VNbO4 (space group P-42_1m), on the lattice of TaNbO4 / DFT-PBEsol / net magnetization 0.33 μ_B/atom
KNaCo4Se4 (space group C2/m), -0.75% biaxial strain in the (001) plane / DFT-PBE / net magnetization 0.41 μ_B/atom
CrFe3O6 (space group R3), -2% biaxial strain in the (0001) plane / DFT-PBEsol / net magnetization 0.20 μ_B/atom
La2NiO4 (space group Fmmm), -1.2% biaxial strain in the (110) plane / DFT-PBEsol / net magnetization 0.00 μ_B/atom
ScVAs3I3 (space group Pm), -1.2% biaxial strain in the (001) plane / PBE+D3(BJ) / net magnetization 0.28 μ_B/atom
TiFe3B4 (space group Pm), on the lattice of MnFe3B4 / DFT-PBE / net magnetization 0.22 μ_B/atom
TaVNb2S8, freestanding sheet, -1.2% biaxial strain in its plane / DFT-PBE / net magnetization 0.10 μ_B/atom
cubic LaCoO3 (space group Pm-3m) / AM05 (remark: doubtful) / net magnetization 0.29 μ_B/atom; vs measured: LaCoO3 (phase not stated): saturation moment per atom 0.14 μB (film, 10 K, epitaxially strained on LSAT(111))
CaTi2Ga2 (space group P4/nmm), on the lattice of CaTi2Pb2 / DFT-PBE (remark: doubtful) / net magnetization 0.36 μ_B/atom
VNbS4, freestanding sheet, +2% uniaxial strain along a shortest lattice vector, other dimensions held / DFT (LDA) / net magnetization 0.00 μ_B/atom
CaCu5-type LaCo5 (space group P6/mmm), at 3 GPa / DFT-PBEsol / net magnetization 1.11 μ_B/atom; vs measured: LaCo5 (CaCu5 type, P6/mmm) at ambient pressure: saturation moment per atom 1.18 μB (4.2 K)
MnZnO3 (space group R32), +3% biaxial strain in the (0001) plane / AM05 / net magnetization 0.00 μ_B/atom
Li2MgMn3O8 (space group R-3m) / PW91 / net magnetization 0.64 μ_B/atom; vs measured: Li2MgMn3O8 (P4332): net moment 0.643 μB/atom (roughly, at 1.8 K, by magnetisation measurements, on a polycrystal)
Ni3Fe (space group C2/m), -0.5% biaxial strain in the (001) plane / DFT-PBE / net magnetization 1.14 μ_B/atom; vs measured: unstrained Fe0.25Ni0.75 (Pm-3m): saturation moment per atom 1.22 μB (single crystal, 300 K, atomically ordered, volume magnetization)
Ru4Co (space group P-3m1), on the lattice of Ru4Ir / LDA (VWN) / net magnetization 0.30 μ_B/atom
CuSn2ZnO4 (space group P4/nmm) / r2SCAN+D3(BJ) (remark: doubtful) / net magnetization 0.04 μ_B/atom
LaBiFe2O6 (space group R3), -2% biaxial strain in the (0001) plane / DFT-PBE / net magnetization 0.00 μ_B/atom
NiAs-type CrTe / HSEsol / net magnetization 2.00 μ_B/atom; vs measured: saturation moment per atom 1.25 μB (0 K)
La4MnOS6 (space group P6_3mc) / DFT-r2SCAN (remark: not the ground state) / net magnetization 0.42 μ_B/atom
FeO (space group P4_2/mmc) / optB88-vdW (remark: not the ground state) / net magnetization 1.06 μ_B/atom
BaSrZrRuO6 (space group Pmmm) / DFT-PBE (remark: doubtful) / net magnetization 0.20 μ_B/atom
Mn6AlSn (space group P-6m2) / SCAN (remark: not the ground state) / net magnetization 2.31 μ_B/atom
Eu3Ni6Si2 (space group Im-3m) / PBE+U / net magnetization 1.98 μ_B/atom
Hf2MnCo (space group I4/mmm) / DFT-PBEsol / net magnetization 0.04 μ_B/atom
CrTi3ZrN5 (space group I4mm), -2.4% biaxial strain in the (001) plane / r2SCAN+rVV10 / net magnetization 0.23 μ_B/atom
SrCr7O12 (space group Im-3) / PBE+U / net magnetization 1.00 μ_B/atom
RbK5Mn2O7 (space group Pc) / PBE+U / net magnetization 0.40 μ_B/atom
Mn2Fe2PdNi3 (space group Pmmm) / DFT-r2SCAN / net magnetization 2.03 μ_B/atom
Cu5Co3 (space group P-6m2), at 8 GPa / DFT-PBE / net magnetization 0.60 μ_B/atom
3R-AgCrO2 / DFT-PBE / net magnetization 0.57 μ_B/atom
Bh CoPt (space group P-6m2), at 8 GPa / vdW-DF-C09 / net magnetization 1.09 μ_B/atom; vs measured: CoPt (tetragonal, P4/mmm) at ambient pressure: saturation moment per atom 1.18 μB
Ge2MoCrTe6, freestanding sheet, +0.5% uniaxial strain in its plane, at right angles to a shortest lattice vector / DFT-HSE06 / net magnetization 0.60 μ_B/atom